We ran r2SCAN+D3(BJ) on Br2GeLa2 (P-3m1) (+1.12% shear, axes [1-100] and [11-20]) (remark: doubtful) and found that its electron effective mass is 0.36 mₑ.
We ran MS0 on Fr2CuCl5 (P4/mmm) (+1.5% biaxial strain in the (001) plane) (remark: doubtful: the k-mesh, or the interpolation on it, may be too coarse) and found that its maximum site-projected spin moment is 0.608 Bohr magnetons.
We ran GFN1-xTB (tight binding) on W (Pm-3n) and found that its bulk modulus K is 274 GPa. Experimentally, W (bcc, Im-3m) has a bulk modulus of 311 GPa (single crystal, 300 K, adiabatic).
We ran TASK on LiHfPtGa intermetallic (F-43m) and found that its strong-absorption onset (α = 10 μm⁻¹) is 2.576 eV, its reflectance R at λ = 589 nm is 39.64 %, its RI at 589 nm is 4.399, its imaginary part of the refractive index at 589 nm is 0.000, its RI at 193 nm is 2.559 and its imaginary part of the refractive index at 193 nm is 2.514.
We ran PBEsol on the thallium barium platinum oxide Tl2BaPtO4 (I-4m2) (remark: doubtful: a missing or small moment may come from starting with too little spin, or none) and found that its N(E) within ~0.2 eV of EF is 1.183 states/eV per atom.
We ran PBEsol on NbCo4Mo (C2/m) (remark: without LO-TO splitting) and found that its ω_max(Γ) is 299 cm-1.
We ran r²SCAN on the zinc tin nitride ZnSnN2 (Pna21) (in the ZnGeN2 lattice) and found that its harmonic mean of the directional hole effective masses is 0.337 mₑ.
When Mn2Ga5 (P4/mbm) (-4.5% biaxial strain in the (001) plane) is calculated with r²SCAN, the N(E) within ~0.4 eV of EF is 0.336 states/eV per atom, the spin polarisation in the vicinity of the Fermi level is 3.06 %, the maximum site-projected spin moment is 2.778 Bohr magnetons, the E(ε) − E(0) is 50.05 meV per atom and the mean biaxial stress (tension positive) is -13.11 GPa. Measurements on unstrained Mn2Ga5 (P4/mbm) find an ordered moment of 1.777 μB (for Mn, neutron diffraction).
We ran MACE-MPA-0 (machine-learned potential) on AgHF2 (P63/mmc) (+1.6% biaxial strain in the (0001) plane) and found that its mean atomic volume is 15.4 Å³/atom.
We ran LDA on Cd2HgZnS4 (Pm) (-3% biaxial strain in the (001) plane) and found that its computed electronic band gap is 0.52 eV.
When the barium phosphide BaP3 (P21/c) is calculated with r²SCAN (remark: doubtful), the harmonic mean of the directional hole effective masses is 0.822 mₑ.
We ran MS0 on ordered Y2AuIn0.5Ga0.5 (R-3m) and found that its E_form is -0.81 eV per atom.
When the scandium indium selenide ScInSe3 (R3m) is calculated with PET-OMAD-S+D3(BJ) (machine-learned potential), the E_form is -1.05 eV per atom.
We ran HSE06+D3(BJ) on C6H15Cl3CuN2O (Pna21) (at 0.5 gigapascals) and found that its computed electronic band gap is 3.26 eV.
We ran PBEsol on In2Mg2PdPtZr2 (P-4m2) and found that its mean atomic volume is 18.8 Å³/atom.
When BaH3In3Ra2Si3 (R3) is calculated with HSE06, the computed smallest direct gap is 1.309 eV.